At the B3LYP level, NaAgGa₂O₄ [R3̄m] (1:1 superlattice) shows a theoretical band gap of 1.89 eV.
According to PBEsol, MgIr₂Sn₂ [P3̄m1] (ε_biax = -0.75% in the (112̄0) plane) has a theoretical band gap of 0.00 eV.
At the r2SCAN level, TiNbZn₂ [P4/mmm] (uniaxial [100] strain of +1%) shows a theoretical band gap of 0.00 eV.
At the PBEsol level, AgGaTe2 [R-3m] (on the lattice of InGaTe2) shows a theoretical band gap of 0.00 eV. In experiments on unstrained AgGaTe2 (I-42d), the band gap is 1.32 eV.
According to r2SCAN+D4, InSbTe₃ [R3m] has a theoretical band gap of 0.17 eV.
At the HSE06 level, MnAu2Ga [Fm-3m] (+2.4% uniaxial strain along [110], other dimensions held) shows a theoretical band gap of 0.00 eV.
At the DSH level, CsRbPb₂Cl₆ [Pmn2₁] (in the unit cell of CsRbPb₂Br₆) shows a theoretical band gap of 5.62 eV.
According to TASK, Sr₂PI [P3̄m1] (in the unit cell of Ba₂PI) has a theoretical band gap of 2.91 eV.